First-principles data

Al2BAs3 in No. 119, (001) plane strained biaxially by -0.75% by r2SCAN → (001) out-of-plane strain 0.540 %
Y3LiAl3Ge2 in No. 189 by r²SCAN+SOC → average DOS within approximately ±0.2 eV of the Fermi level 0.369 states/eV per atom
SnPb3S3Se in No. 47 by r2SCAN → frequency of the highest optical mode at Γ in the computed cell 205.1 cm-1
Ga2Al2BSb5 in No. 160 by PBEsol (remark: without LO-TO splitting) → highest-frequency Γ mode without LO–TO splitting 537 cm-1
RbLiCdSeS in No. 20 by r2SCAN → density 4.062 g cm⁻³, average distance from each atom to its closest neighbor 2.774 angstrom, a-axis lattice constant 6.046 angstrom, lattice parameter b 14.14 angstrom, c-axis lattice parameter 6.040 angstrom, avg. distance from S to its 4 NNs 2.541 angstrom
chalcopyrite ZnSnP2 in I-42d, -1.5% uniaxial strain along [110] by HSE06 → computed E_gap 1.64 eV [expt.: unstrained ZnSnP2 (I-42d): band gap 1.66 eV (298 K, direct)]
PdNiGe in No. 129, uniaxial strain ∥ [001]: -1% by r2SCAN → room-temperature resistivity 11.2 uOhm cm
Al3NP2 in P-4m2, +3% uniaxial strain along [001] by PBEsol (remark: without LO-TO splitting) → highest-frequency Γ mode without LO–TO splitting 580 cm-1
WGe5C6 in C222 by v2-sregTM → average DOS within approximately ±0.4 eV of the Fermi level 0.328 states/eV per atom
TaAs (tantalum monoarsenide) in No. 109 by PBEsol → E_form -0.61 eV per atom
CaMgTe2 in No. 166 by PBEsol → lowest optical-branch frequency at the BZ center (negative for an imaginary mode) 81.52 cm-1, average high-frequency dielectric constant 7.672, coefficient of linear expansion at 300 K averaged over the three principal axes 16.51 ppm/°C, linear thermal expansion coefficient perpendicular to the c axis at 300 K 17.16 ppm/°C, CTE ∥ c at 300 K 15.21 ppm/°C, heat-capacity-weighted average of the mode Grüneisen parameters at 300 K 1.592
orthorhombic perovskite lanthanum scandium oxide, (001) plane strained biaxially by +0.8% by HSE06 → computed direct gap Eg,dir 5.902 eV, strain energy 1.438 meV per atom, mean in-plane stress σ∥ (positive = tensile) 2.154 GPa [expt.: unstrained LaScO3 (Pnma): band gap 6.0 eV (onset of optical conductivity)]
Sc6Ag4AlIn in No. 139 by PBEsol → bulk modulus K 87 GPa
PtCuAl in No. 164 by EAM (force field) → elastic constant C11 168.8 GPa, elastic constant C12 105.2 GPa, elastic constant C13 79.56 GPa, elastic constant C33 196.3 GPa, elastic constant C44 6.95 GPa
Ti2VC3 in Immm by rMS-RPBEl → E_form -0.77 eV per atom
Sc3AlN in No. 194 by MS-PBEl → cell volume per atom 18.2 Å³ per atom